DFT results

Task: estimate the PBE result for delafossite CuInO₂ (+2.25% biaxial strain in (0001), no Poisson relaxation).
Answer: total energy per atom referenced to zero strain 9.819 meV/atom and mean in-plane stress σ∥ (positive = tensile) 4.684 GPa

Task: estimate the SevenNet-l3i5 (machine-learned potential) result for ordered Ba₀.₅Sr₀.₅Hf₀.₅Zr₀.₅O₃ in P4/nmm, tetragonal.
Answer: formation energy -3.29 eV/atom

Q: What does PBE give for Nb₂CN in P3m1, trigonal?
A: The formation energy is -0.39 eV/atom.

Q: What does PET-MAD-S 1.6 (machine-learned potential) give for VTaC₂ (vanadium tantalum carbide) in R3̄m, rhombohedral (under biaxial strain of +0.5% in the (0001) plane)?
A: The mean atomic volume is 10.1 Å^3/atom.

Q: What does vdW-DF-cx give for La₃Si₂N₃O₄ in Immm, orthorhombic (+2.25% biaxial strain in (001), no Poisson relaxation)?
A: The electron effective mass is 0.52 mₑ.

Task: estimate the PBEsol result for B2 TlCl.
Answer: Hill shear modulus 11.86 GPa, Young's modulus (Voigt–Reuss–Hill average) 31.49 GPa, stiffness matrix element C11 48.25 GPa, stiffness matrix element C12 21.50 GPa and stiffness matrix element C44 10.95 GPa
Experiment gives it a shear modulus of 9.3 GPa, a Young's modulus of 25 GPa, a C11 of 40.15 GPa (cubic, single crystal, 298 K), a C12 of 15.5 GPa (single crystal) and a C44 of 7.6 GPa (single crystal).

Q: What does PET-OMat-S (machine-learned potential) give for LaAlO₃ (lanthanum aluminum oxide) in P6₃/mmc, hexagonal?
A: The mean atomic volume is 13.7 Å^3/atom.
When LaAlO3 (Pm-3m) is measured, the volume is 11.11 Å³/atom (diffraction).

Task: estimate the PBE+D3(BJ) result for ZnSnO₂ (zinc tin oxide) in Imma, orthorhombic.
Answer: directionally averaged hole effective mass (harmonic mean) 0.940 mₑ

Q: What does r²SCAN+SOC give for Pb₂Ti₂P₃Cl₃ in P6̄m2, hexagonal?
A: The formation energy is -0.70 eV/atom.

Task: estimate the SCAN result for Ge3SnO8 in P2/m.
Answer: calculated minimum vertical band gap 1.846 eV

Task: estimate the rSCAN result for TiSi₂ (titanium silicide) in I4/mmm, tetragonal.
Answer: density of states N(E) averaged over approximately EF ± 0.2 eV 0.698 states/eV per atom and average vF 4.830 10⁵ m/s

Q: What does rSCAN give for HfCO4 in Cc (remark: doubtful: it includes the strain energy of another functional's geometry)?
A: The formation energy is -2.35 eV/atom.

Task: estimate the WC result for intermetallic FeNi₇ in Fm3̄m, cubic.
Answer: density of states N(E) averaged over approximately EF ± 0.2 eV 1.249 states/eV per atom, spin polarization around the Fermi energy -75.03 % and maximum atom-resolved spin moment 2.855 μ_B

Task: estimate the revPBE result for HfNb₂O₆ (hafnium niobium oxide) in C222, orthorhombic.
Answer: density of states N(E) averaged over approximately EF ± 0.2 eV 0.606 states/eV per atom

Q: What does r2SCAN give for ordered Ta₀.₅Nb₀.₅ZrSi₂ in Pmmm, orthorhombic?
A: The calculated band gap is 0.00 eV.

Task: estimate the r2SCAN result for CrO (chromium oxide) in P4₂/mmc, tetragonal.
Answer: electron effective mass 0.94 mₑ

Task: estimate the r2SCAN result for SrHfBi₂Sb₄ (strontium hafnium bismuth antimonide) in P4/mmm, tetragonal (under biaxial strain of +1% in the (001) plane) (remark: doubtful: it includes the strain energy of another functional's geometry).
Answer: total energy per atom referenced to zero strain -1.838 meV/atom

Task: estimate the PW91 result for beta-Si₃N₄ (under biaxial strain of +2% in the (101̄0) plane).
Answer: electron effective mass 0.50 mₑ
Experimentally, Si3N4 (amorphous) has an electron mass of 0.5 m_e (film, approximate value).

Q: What does GLLB-SC give for SiMoN₂Br₄ in Amm2, orthorhombic?
A: The calculated minimum vertical band gap is 3.030 eV.

Q: What does SevenNet-0 (machine-learned potential) give for SbScAl₂O₆ in R3, rhombohedral?
A: The compression modulus is 141 GPa.

Q: What does PBEsol give for a 2D form of TiSn₂S₆ (titanium tin sulfide)?
A: The ionization potential (IP) is 6.46 eV.

Q: What does PBEsol give for Al2O2Se in I4/mmm?
A: The density is 4.460 g/cm^3, the average nearest-neighbour interatomic distance is 2.126 Å, the cell length a is 3.424 Å, the c lattice constant is 10.47 Å and the mean distance d_avg of the 4 nearest atoms from the Al site is 1.907 Å.

Q: What does rigid-ion Morse (force field) give for low clinoenstatite MgSiO₃ (under biaxial strain of +1.6% in the (010) plane)?
A: The total energy per atom referenced to zero strain is 3.239 meV/atom and the mean in-plane stress σ∥ (positive = tensile) is 2.840 GPa.

Q: What does PBE give for Fe2PBi in P-6m2 (at 2.5 GPa) (remark: doubtful)?
A: The mean atomic volume is 15.4 Å^3/atom.

Task: estimate the PBEsol result for a sheet of B2PN (remark: without LO-TO splitting).
Answer: maximum zone-center phonon frequency (no LO-TO splitting) 1245 1/cm

Task: estimate the PBE result for a 2D form of ordered W₀.₇₅Mo₀.₂₅S₁.₇₅Te₀.₂₅ (biaxially strained in plane by -1.2%) (remark: doubtful).
Answer: ionization potential (IP) 5.20 eV

Q: What does PW91 give for Cu₂PF in R3̄m, rhombohedral (P = 6 GPa)?
A: The density of states N(E) averaged over approximately EF ± 0.2 eV is 0.293 states/eV per atom and the average vF is 6.394 10⁵ m/s.

Task: estimate the PBEsol result for ordered SnS₀.₂₅Se₀.₅Te₀.₂₅ in Pmmm, orthorhombic (shear strain of +6.75% between the [001] and [010] directions).
Answer: total energy per atom referenced to zero strain 5.503 meV/atom and tangential stress 0.918 GPa

Q: What does revPBE+SOC give for Sr₂MgWO₆ (strontium magnesium tungsten oxide) in I4/m, tetragonal (under biaxial strain of -1% in the (001) plane) (remark: doubtful)?
A: The directionally averaged hole effective mass (harmonic mean) is 2.134 mₑ.

Task: estimate the PBE result for ordered Hf₀.₂₅Ti₀.₇₅Si in Pm, monoclinic (+2.4% biaxial strain in (001), no Poisson relaxation).
Answer: average nearest-neighbour interatomic distance 2.559 Å, minimum distance from Si to its nearest neighbors 2.461 Å and maximum first-shell Si–neighbour separation r_max 2.884 Å

Q: What does MACE-MPA-0 (machine-learned potential) give for Mg₄MnO₅ (magnesium manganese oxide) in I4/mmm, tetragonal?
A: The mean atomic volume is 10.1 Å^3/atom.

Task: estimate the PBEsol result for LiAs in P63/mmc.
Answer: average vF 6.138 10⁵ m/s